At the r²SCAN+U level, MnFeAsO₆ in #102 shows a max. atomic moment of 3.96 μB, a magnetization of 0.00 T and a min(E_non-FM) − EFM of -16 meV per magnetic atom.
At the r2SCAN level, Fe₃₆B₁₁ in #6 (remark: the magnetic order is undecided) shows a max. atomic moment of 2.80 μB, a magnetization of 2.13 T and a magnitude of the spin polarisation of the Fermi-level density of states of 33 %.
According to HSE06, VO2 in Pbca has a max. atomic moment of 0.77 μB, a magnetization of 0.38 T and a min(E_non-FM) − EFM of 10 meV per magnetic atom.
According to r²SCAN+rVV10, CsAgFe₂Te₄ in #3 has a max. atomic moment of 3.34 μB, a magnetization of 0.00 T and a min(E_non-FM) − EFM of -298 meV per magnetic atom.
At the r2SCAN level, YCrO₂S in #74 shows a max. atomic moment of 2.44 μB, a magnetization of 0.00 T and a min(E_non-FM) − EFM of -30 meV per magnetic atom.
According to r2SCAN, Ba2MnNbO6 in I4/mmm has a max. atomic moment of 3.24 μB, a magnetization of 0.00 T and a min(E_non-FM) − EFM of -13 meV per magnetic atom.
At the r2SCAN level, Cu₃MnO₅ in #12 shows a max. atomic moment of 2.49 μB, a magnetization of 0.50 T and a min(E_non-FM) − EFM of 8.8 meV per magnetic atom.
According to r2SCAN, MgMn₃CoNi₃ in #47 has a max. atomic moment of 3.54 μB, a magnetization of 1.65 T, a magnitude of the spin polarisation of the Fermi-level density of states of 96 % and a min(E_non-FM) − EFM of 54 meV per magnetic atom.
According to r²SCAN+rVV10, CaV₂O₅ in #59 has a max. atomic moment of 0.69 μB, a magnetization of 0.00 T and a min(E_non-FM) − EFM of -21 meV per magnetic atom.
At the r2SCAN level, LaAgTc₂O₆ in #51 shows a max. atomic moment of 1.42 μB, a magnetization of 0.00 T and a min(E_non-FM) − EFM of -308.5 meV per magnetic atom.
At the r²SCAN+U level, CeNiF₆ in #148 (remark: the magnetic order is undecided) shows a max. atomic moment of 1.75 μB, a magnetization of 0.19 T and a min(E_non-FM) − EFM of 0.0 meV per magnetic atom.
At the r²SCAN+U+rVV10 level, ZnMoCl₄ in #8 shows a max. atomic moment of 2.55 μB, a magnetization of 0.00 T and a min(E_non-FM) − EFM of -535 meV per magnetic atom.
At the r2SCAN level, BaMn₂SiP in #123 shows a max. atomic moment of 3.55 μB, a magnetization of 0.00 T, a magnitude of the spin polarisation of the Fermi-level density of states of 0.0 % and a min(E_non-FM) − EFM of -231 meV per magnetic atom.
At the r²SCAN+U level, CoO in Pm-3n shows a max. atomic moment of 2.48 μB, a magnetization of 0.00 T and a min(E_non-FM) − EFM of -64 meV per magnetic atom. In experiments on CoO (rock salt, Fm-3m), the ordered moment is 3.8 μB (for Co).
At the PBE level, TiMnFe₂Sb₂ in #115 shows a max. atomic moment of 2.59 μB, a magnetization of 0.12 T, a magnitude of the spin polarisation of the Fermi-level density of states of 98 % and a min(E_non-FM) − EFM of 1 meV per magnetic atom.
According to r2SCAN, Pa2FeSi3 in Imm2 has a max. atomic moment of 1.56 μB, a magnetization of 0.00 T, a magnitude of the spin polarisation of the Fermi-level density of states of 0.0 % and a min(E_non-FM) − EFM of -8 meV per magnetic atom.
According to r²SCAN+rVV10, L10 CoPt has a max. atomic moment of 2.19 μB, a magnetization of 1.08 T, a magnitude of the spin polarisation of the Fermi-level density of states of 58 % and a min(E_non-FM) − EFM of 24.8 meV per magnetic atom. Measurements on CoPt (P4/mmm) find an ordered moment of 1.7 μB (for Co, on a powder) and a net moment of 1.2 μB/atom.
According to r²SCAN+U, KMnVO4 in Pc has a max. atomic moment of 3.98 μB, a magnetization of 0.00 T and a min(E_non-FM) − EFM of -5.6 meV per magnetic atom.
According to r2SCAN, SrOs2O6 in P-31m has a max. atomic moment of 1.19 μB, a magnetization of 0.00 T and a min(E_non-FM) − EFM of -328 meV per magnetic atom.
At the r²SCAN+U level, NaV2F5 in Imm2 shows a max. atomic moment of 2.24 μB, a magnetization of 0.54 T and a min(E_non-FM) − EFM of 2 meV per magnetic atom.
At the r2SCAN level, NaLaRe₂O₆ in #31 shows a max. atomic moment of 1.16 μB, a magnetization of 0.00 T and a min(E_non-FM) − EFM of -393 meV per magnetic atom.
At the r2SCAN level, LiFeCoGe in #216 shows a max. atomic moment of 2.99 μB, a magnetization of 1.00 T, a magnitude of the spin polarisation of the Fermi-level density of states of 100 % and a min(E_non-FM) − EFM of 130.3 meV per magnetic atom.
At the r²SCAN+U level, NaNiO₂ in #63 shows a max. atomic moment of 0.99 μB, a magnetization of 0.00 T and a min(E_non-FM) − EFM of -5 meV per magnetic atom. As measured, NaNiO2 (monoclinic Jahn-Teller distorted layered structure, C2/m) has an ordered moment of 1 μB (powder, for Ni, neutron diffraction).
According to r2SCAN, NiMnS₂ in #26 has a max. atomic moment of 4.03 μB, a magnetization of 0.46 T, a magnitude of the spin polarisation of the Fermi-level density of states of 100 % and a min(E_non-FM) − EFM of 39 meV per magnetic atom.